## monoclinic potassium wolframate (K2WO4) (C2/m)
BLYP results
formation enthalpy: -2.4 eV/atom
measured: formation enthalpy = -1580 kJ/mol (monoclinic)

## A15 Cr3Ga (Pm-3n)
BLYP results
formation enthalpy: 0.1 eV/atom
measured: formation enthalpy = -47.1 kJ/mol, or -0.122 eV per atom (give or take 0.019, by high-temperature direct synthesis calorimetry)

## tetragonal LaAgSb2 (P4/nmm)
HSE06 results
length of lattice vector a: 4.387 Å
lattice parameter c: 11.038 Å
measured: a = 4.391, c = 10.848 Å (tetragonal ZrCuSi2-type, powder XRD)

## orthorhombic KV4O10 (Cmcm)
BLYP results
remark: it relaxed far from the starting structure
formation enthalpy: -2.5 eV/atom

## MAX-phase Ti2AlN
PBEsol results
orientation-averaged shear modulus G: 125 GPa
isotropic Young's modulus: 300 GPa
isotropic Poisson's ratio: 0.199
stiffness matrix element C11: 330 GPa
stiffness matrix element C12: 73.5 GPa
stiffness matrix element C13: 96.5 GPa
measured: shear modulus = 124 GPa (MAX phase, hexagonal), Young's modulus = 286 GPa (MAX phase, hexagonal), Poisson's ratio = 0.18 (MAX phase, hexagonal)

## Bi4Si3O12 (I-43d), on the r2SCAN+D4 structure
r2SCAN results
remark: of the electrons alone, at long wavelengths
refractive index: 1.99
linear birefringence: 0.000
measured: refractive index = 2.06 (quoted scintillator value)

## antifluorite disodium sulfide (Fm-3m)
BEEF-vdW results
orientation-averaged shear modulus G: 19.4 GPa
isotropic Young's modulus: 47.8 GPa
isotropic Poisson's ratio: 0.233
stiffness matrix element C11: 55.8 GPa
stiffness matrix element C12: 16.8 GPa
stiffness matrix element C13: 16.8 GPa
measured: C11 = 81.4 GPa (antifluorite), C12 = 33.4 GPa (antifluorite)

## defect chalcopyrite mercury gallium sulfide
r2SCAN results
formation enthalpy: -0.7 eV/atom

## NaCl-type thulium(II) telluride, 4f electrons not frozen in the core
r2SCAN+U results
stiffness matrix element C33: 101 GPa
stiffness matrix element C44: 21.3 GPa
stiffness matrix element C66: 21.3 GPa
measured: C44 = 18.6 GPa

## rock-salt lithium iodide
r2SCAN+rVV10 results
remark: of the electrons alone, at long wavelengths
refractive index: 1.97
linear birefringence: 0.000
measured: refractive index = 1.96 (NaCl type, single crystal, at 470 nm)

## α-terbium metal
B3LYP results
remark: 4f moments left out
spin magnetic moment μ_S on the terbium atom: 0.34 μB
measured: ordered moment = 9.5 μB (hcp, for Tb, neutron diffraction)

## β-strontium carbodiimide (R-3m)
OFR2 results
length of lattice vector a: 3.948 Å
lattice parameter c: 15.020 Å
measured: a = 3.973, c = 15.028 Å (293 K, diffraction)

## cubic potassium tantalum oxide
revPBE+D3 results
remark: the highest of several
ν_LO(Γ): 782 cm-1

## tetragonal spinel trimanganese tetroxide, geometry: r2SCAN+U
G0W0 from r2SCAN+U with spin-orbit coupling results
calculated electronic band gap: 2.6 eV

## Sr2Si5N8 (Pmn21), on the r2SCAN structure
an optimally tuned hybrid with spin-orbit coupling results
calculated smallest direct gap: 5.18 eV
measured: optical gap = 4.4 eV (approximate, reflection spectrum)

## tetragonal Ca2ZnSi2O7 (P-421m)
B3LYP results
calculated smallest direct gap: 6.55 eV

## Pd2ZrGa (Fm-3m)
optB88-vdW results
mean atomic volume: 17 Å3/atom

## CsLaP4O12 (P21), on the r2SCAN structure
CAM-B3LYP results
calculated smallest direct gap: 10.19 eV

## cubic CsPbCl3 (Pm-3m)
revPBE results
length of lattice vector a: 5.834 Å
measured: a = 5.605 Å (cubic)

## Ru2Si3 (Pbcn)
vdW-DF-cx results
mean atomic volume: 14 Å3/atom
measured: volume = 13.45 Å³/atom (diffraction)

## orthorhombic CsDyZnTe3 (Cmcm)
HSE06+D3 results
mean atomic volume: 34 Å3/atom
measured: volume = 35.46 Å³/atom (153 K, diffraction)

## rhombohedral manganese selenophosphate (MnPSe3) (R-3)
vdW-DF3-opt2 results
length of lattice vector a: 6.335 Å
lattice parameter c: 19.611 Å
measured: a = 6.387, c = 19.996 Å (rhombohedral layered van der Waals, hexagonal setting, diffraction)

## yellow-phase caesium lead iodide
HSEsol results
calculated smallest direct gap: 3.16 eV

## B2 caesium chloride, cell and ions relaxed in r2SCAN+rVV10
LC-ωPBE results
calculated smallest direct gap: 12.06 eV
measured: band gap = 8.3 eV (CsCl type, mostly low-temperature values)